Simulation summary

Formula; Space group; System; experimental value; Method; Result
TaMoSi2C4; P3m1; P3m1-ordered, unlike-pair fraction 10%; -; r2SCAN meta-GGA; enthalpy of formation 0.03 eV per atom
CoPdNi; Imm2; -; -; DFT (PBEsol); "lattice constant a 2.590 Å; b 3.539 Å; cell length c 7.800 Å; density 10.41 g/cm3; mean nearest-neighbour distance 2.503 Å"
rock-salt GaTe; Fm-3m; +0.75% uniaxial strain along [001]; unstrained GaTe (C2/m): volume = 29.94 Å³/atom (diffraction); DFT (PBEsol); cell volume per atom 24.5 Å3/atom
NbW7; P4/mmm; +3.6% uniaxial strain along [110]; -; HSE06 hybrid DFT; "density of states N(E) averaged over approximately E_F ± 0.2 eV 0.295 states/eV per atom; elastic strain energy 27.77 meV/atom; σ (uniaxial, tension positive) 14.83 GPa"
LiAuBr2; R-3m; -; -; HSE06 hybrid DFT; cell volume per atom 27.5 Å3/atom
Ni4Ag3In3; P2/m; -; -; DFT (PBEsol); cell volume per atom 16.4 Å3/atom
InAlTeSe2; Cm; on the lattice of InAlTeS2; -; rVV10; orientationally averaged effective hole mass (harmonic average) 0.508 m0
InAl5NSb5; P3m1; -; -; MACE-MPA-0 (machine-learned potential); enthalpy of formation -0.04 eV per atom